In experiments on Ni2In (P63/mmc), the volume is 12.97 Å³/atom (diffraction). Within TPSS, Ni2In [Fd-3m] is found to have a volume of 13.6 Å³ per atom.

Within DFT-HSE06, rhombohedral In2Ga2As3Sb [R3m] is found to have a volume of 27.2 Å³ per atom.

rhombohedral MgCu2Te2 [R-3m] was studied in DFT-PBEsol, where its volume equals 21.5 Å³ per atom.

Within mBEEF, orthorhombic K2Na2Mg3ZnP4 [Fmm2] is found to have a volume of 22.6 Å³ per atom.

tetragonal Cs2AlH5 [P4/mmm] was studied in PBEsol+D3(BJ), where its volume equals 18.0 Å³ per atom.

orthorhombic LaYW2N6 [Amm2] was studied in DFT-PBEsol, where its volume equals 14.2 Å³ per atom.

Within DFT-PBEsol, cubic NaTl2AlF6 [Fm-3m] is found to have a volume of 14.3 Å³ per atom.

Within HSE06+D3(BJ), monoclinic AgAuBr3Cl [Cc] is found to have a volume of 26.4 Å³ per atom.

tetragonal In2BP3 [I-4m2] (uniaxially strained by +3% along [001]) was studied in TPSS, where its volume equals 20.9 Å³ per atom.

Within DFT-PBEsol, antiperovskite Gd3AlC (-1.2% (001) biaxial strain) is found to have a volume of 22.7 Å³ per atom.

Within DFT-HSE06, cubic NaCdIrH6 [F-43m] (at a pressure of 5 GPa) is found to have a volume of 8.7 Å³ per atom.

Within DFT-r2SCAN, tetragonal Zr2Pt2GaSb [I-42d] is found to have a volume of 20.7 Å³ per atom.

cubic InYScAl [F-43m] was studied in OFR2, where its volume equals 22.4 Å³ per atom.

LaZnCu4 [F-43m] was studied in DFT (LDA), where its volume equals 14.6 Å³ per atom.

Within PET-OMat-S (machine-learned potential), trigonal SrCa2F6 [P-31m] is found to have a volume of 17.5 Å³ per atom.

Within GFN1-xTB (tight binding), tetragonal B2NP [I-42d] (uniaxially strained by -2% along [100]) is found to have a volume of 8.6 Å³ per atom.